Calculated properties

| Compound | Space group | Case | Functional | Remark | Result | expt. |
|---|---|---|---|---|---|---|
| Sr2AuSbO6 | C2/m | - | DFT (PBEsol) | - | formation energy -1.91 eV atom⁻¹ | - |
| BaLa2SnO6 | R-3 | - | WC | - | direction-averaged hole mass m_h (harmonic mean) 1.159 m_0; arithmetic mean of the Voigt and Reuss shear moduli 39.66 GPa; E_VRH 103.7 GPa; elastic stiffness constant C11 196.5 GPa; elastic stiffness constant C12 95.88 GPa | - |
| Pd5InSb | P4/mmm | - | BEEF-vdW | - | electronic density of states near the Fermi level (within about 0.2 eV) 0.222 states/eV per atom | - |
| RuInF6 | R-3m | - | DFT (PBEsol) | not the ground state | arithmetic mean of the Voigt and Reuss shear moduli 5.38 GPa; E_VRH 14.27 GPa; elastic stiffness constant C11 22.33 GPa; elastic stiffness constant C12 14.65 GPa; elastic stiffness constant C13 5.29 GPa; elastic stiffness constant C33 28.74 GPa | - |
| In2AlAsSb2 | F222 | uniaxially strained by +2% along [001] | DFT (PBEsol) | - | mean atomic volume 24.2 Å^3/atom | - |
| Fe2Co3Pt2Ni | I-4m2 | - | PET-OMat-S (machine-learned potential) | - | arithmetic mean of the Voigt and Reuss shear moduli 85.81 GPa; E_VRH 216.7 GPa; elastic stiffness constant C11 218.2 GPa; elastic stiffness constant C12 124.6 GPa; elastic stiffness constant C13 116.9 GPa; elastic stiffness constant C33 215.9 GPa | - |
| ZrVSi2O7 | C2 | spins ferromagnetic | DFT (PBEsol) | - | maximum spin magnetic moment on a single atom 2.497 μB | - |
| ordered As2S1.5Te1.5 | - | atomically thin sheet, +3% in-plane biaxial strain | DFT (LDA) | doubtful | E_vac − E_CBM 5.27 eV | - |
| C5H5FBrN | P2_1/m | - | HSE06+D3 | - | calculated band-gap energy 3.60 eV | - |
| ScAgCu2F8 | I-4 | under biaxial strain of +1.2% in the (001) plane | PBE0 | - | magnetic moment 0.17 μB/atom | - |
| Cr5B3 | I4/mcm | under biaxial strain of -0.75% in the (001) plane | DFT (r2SCAN) | - | mean atomic volume 8.9 Å^3/atom | unstrained Cr5B3 (I4/mcm): volume = 9.91 Å³/atom (diffraction) |
| Pt5Ga3 | Pbam | - | PET-MAD-S 1.6 (machine-learned potential) | - | mean atomic volume 15.0 Å^3/atom | Pt5Ga3 (Cmmm): volume = 14.74 Å³/atom (diffraction) |
| hexagonal hafnium diboride | - | - | AM05 | without LO-TO splitting | highest Γ-point phonon frequency 838 cm⁻¹ | - |
| Li4UO5 | I4/m | under biaxial strain of +2.25% in the (001) plane | rev-vdW-DF2 | - | mean atomic volume 10.3 Å^3/atom | - |
| Ru3Ag2NiAl2 | P4/mmm | - | DFT (PBEsol) | - | mean atomic volume 13.8 Å^3/atom | - |
| Ta2VS6 | P-31m | - | PBEsol+DMFT | - | calculated band-gap energy 0.00 eV | - |
| HfVSe2Te2 | Cm | - | rVV10 | - | lowest zone-center optical phonon frequency (negative if imaginary) 69.24 cm⁻¹ | - |
| TaMnIr2 | Pmmm | - | DFT (PBEsol) | not the ground state | electronic density of states near the Fermi level (within about 0.4 eV) 0.818 states/eV per atom; maximum spin magnetic moment on a single atom 2.041 μB | - |
| MoMnFeZn | F-43m | - | DFT (r2SCAN) | doubtful | elastic stiffness constant C12 134.0 GPa; elastic stiffness constant C44 118.2 GPa; maximum spin magnetic moment on a single atom 3.365 μB; Poisson's ratio (Hill) 0.329; longitudinal acoustic velocity (polycrystalline average) 5.186 km/s; v_t (polycrystal) 2.619 km/s | - |
| ordered Ta0.5Nb0.5Pd3 | P-6m2 | - | WC | - | calculated band-gap energy 0.00 eV | - |
| Mo6Pt7 | R-3m | - | DFT (PBEsol) | - | formation energy 0.01 eV atom⁻¹ | - |
| L10 VRh | - | uniaxially strained by -1% along [100] | r2SCAN+SOC | - | mean atomic volume 13.3 Å^3/atom | unstrained VRh (P4/mmm): volume = 13.58 Å³/atom (diffraction) |
| B7NP6 | I-4m2 | - | DFT (PBEsol) | - | electron effective mass m* 0.32 m_0 | - |
| ordered Sr0.5Ca1.5RuGa | Cm | under +2.25% shear between [010] and [100] | r2SCAN+SOC | - | electronic density of states near the Fermi level (within about 0.4 eV) 0.640 states/eV per atom | - |